First-principles data

[DFT-r2SCAN] Ni3Si in Pm-3m: volume = 10.4 Å³/atom
[PET-OMAD-S (machine-learned potential)] stishovite (silicon(IV) oxide) in P42/mnm, +2% uniaxial strain parallel to [100]: volume = 7.9 Å³/atom [measured: unstrained SiO2 (P42/mnm): volume = 7.77 Å³/atom (diffraction)]
[DFT-PBEsol] dolomite (CaMgC2O6): volume = 10.6 Å³/atom [measured: volume = 10.67 Å³/atom (297 K, diffraction)]
[DFT-r2SCAN] L12 Zr3Al: volume = 20.9 Å³/atom [measured: volume = 21.18 Å³/atom (diffraction)]
[LAK] Cr3Mo in Fm-3m: volume = 13.0 Å³/atom
[PET-OMAD-S (machine-learned potential)] Al2PAs in P3m1: volume = 21.6 Å³/atom
[DFT (LDA)] In2PN in P-4m2: volume = 19.4 Å³/atom
[DFT (LDA)] wurtzite MgSe in P63mc, at 4.5 GPa: volume = 23.5 Å³/atom
[PW91] HfNbCN in P3m1: volume = 11.5 Å³/atom
[r2SCAN+rVV10] hexagonal nickel monoselenide: volume = 15.1 Å³/atom [measured: volume = 15.51 Å³/atom (diffraction)]
[TPSS] perovskite Ti3AlC: volume = 14.5 Å³/atom
[PET-OMAD-S+D3(BJ) (machine-learned potential)] MgAl2O4 spinel in Fd-3m, -3% biaxial strain in the (001) plane: volume = 9.1 Å³/atom [measured: unstrained MgAl2O4 (Fd-3m): volume = 9.42 Å³/atom (diffraction)]
[PET-OMat-S (machine-learned potential)] boron nitride in F-43m: volume = 5.9 Å³/atom [measured: volume = 5.91 Å³/atom (diffraction)]
[DFT-PBEsol] diamond-cubic Ge in Fd-3m: volume = 22.8 Å³/atom [measured: volume = 22.63 Å³/atom (diffraction)]
[DFT-PBE] B2 RuZr in Pm-3m: volume = 17.5 Å³/atom [measured: volume = 17.21 Å³/atom (diffraction)]
[MACE-MPA-0 (machine-learned potential)] Ru3Ag in P4/mmm: volume = 14.8 Å³/atom